orthorhombic germanium monosulfide | HSE06+D3 | atomic volume 21.2 Å^3/atom; vs measured: volume 20.54 Å³/atom (diffraction)
KLiO (space group P4/nmm) | optB86b-vdW | atomic volume 13.0 Å^3/atom